First-principles data

Ge3Bi2Te6 (R3m), +0.5% biaxial strain in the (0001) plane / LDA / average volume per atom 29.2 A^3/atom [expt.: unstrained Ge3Bi2Te6 (R3m): volume = 28.37 Å³/atom (diffraction)]
α-quartz GeO2 / rigid-ion Morse (force field) / average volume per atom 16.6 A^3/atom [expt.: volume = 13.53 Å³/atom (diffraction)]